Calculated properties

Al2B3N5 [R3m], -2.25% biaxial strain in the (0001) plane by PET-MAD-S 1.6 (machine-learned potential) → volume 7 Å³ per atom
WGe₂ [P6₂22] by LDA → density of states within about 0.2 eV of the Fermi level 0.290 states/eV per atom
AlGa₂PAs₂ [Cm] by r2SCAN → longitudinal speed of sound in a polycrystal 5.747 km/s, transverse speed of sound in a polycrystal 3.362 km/s, elastic Debye temperature 396.5 K
AlVNb₂N₂ [Imm2] by PBEsol (remark: without LO-TO splitting) → top optical phonon 681 cm⁻¹
4H-Ge, under uniaxial strain of -2.4% in the [112̄0] direction by GFN1-xTB (tight binding) → lowest optical phonon at the zone centre (negative if imaginary) 40.42 cm⁻¹
GaInZn₄O₇ [P6₃/mmc], uniaxial strain ∥ [11̄00]: +3%, transverse dimensions constant by PBEsol (remark: without LO-TO splitting) → top optical phonon 595 cm⁻¹
CuPtBa₂Sb₂ [P6̄m2] by PBEsol → volume 29 Å³ per atom
AuIrHf₄ [P4/mmm], under uniaxial strain of +2% in the [001] direction by r2SCAN → density of states within about 0.2 eV of the Fermi level 0.472 states/eV per atom, energy relative to the unstrained cell 2.693 meV/atom, uniaxial stress, positive in tension 2.026 GPa
Mg₂Ge₂PSb₃ [C2] by optB86b-vdW → hole mass (harmonic mean over directions) 0.107 m_e
Cd2YSbO6 [R3], on the lattice of Cd2YBiO6 by QSGW → calculated band gap 4.2 eV
half-Heusler SnRhNb, under uniaxial strain of -0.75% in the [111] direction by OFR2 → volume 19 Å³ per atom [measured: unstrained SnRhNb (F-43m): volume = 19.21 Å³/atom (diffraction)]
InZnCu [F4̄3m], at the lattice parameters of PtZnIn by PBEsol → resistivity at 300 K 7 μΩ cm